crystal, space group, functional, mean atomic volume [Å³/atom], experiment
Ba₃MgRe₂N₆, "P3̄m1, trigonal", DFT-r2SCAN, 19.2, -
Zr₃Rh₇Si₄, "C2/m, monoclinic", DFT-r2SCAN, 15.1, -
CaNi2Ga2B, P4/mmm, DFT-r2SCAN, 14.4, -
Yb₃Pd₂Ga₉, "Immm, orthorhombic", DFT-r2SCAN, 17.9, -
FeTe₂, "C2/m, monoclinic", DFT-r2SCAN, 25.4, FeTe2 (Pnnm): volume 21.44 Å³/atom (diffraction)
Ni₂AuIn, "P4/mmm, tetragonal", DFT-r2SCAN, 14.4, -
K₂Ni₂CrSe₄, "C2/m, monoclinic", DFT-r2SCAN, 22.2, -
CeIrI, "P3̄m1, trigonal", r²SCAN+rVV10, 31.0, -
ordered TiIn₀.₂Ga₀.₈, "P4/mmm, tetragonal", DFT-r2SCAN, 16.1, -
BiCo₃O₈, "C2/m, monoclinic", r²SCAN+U, 11.7, -
filled skutterudite PrFe₄P₁₂, -, DFT-r2SCAN, 13.9, volume 14.03 Å³/atom (diffraction)
CaMg₃, "P6₃/mmc, hexagonal", DFT-r2SCAN, 26.9, -
Pd2AgAs, P4/mmm, DFT-r2SCAN, 16.0, -
KBC₃F₅, "P2₁/c, monoclinic", DFT-r2SCAN, 12.6, "volume 12.63 Å³/atom (173 K, diffraction)"
ordered W₀.₁Mo₀.₉, "P4/mmm, tetragonal", DFT-r2SCAN, 15.7, -
NbMnB, P-62m, DFT-r2SCAN, 11.0, -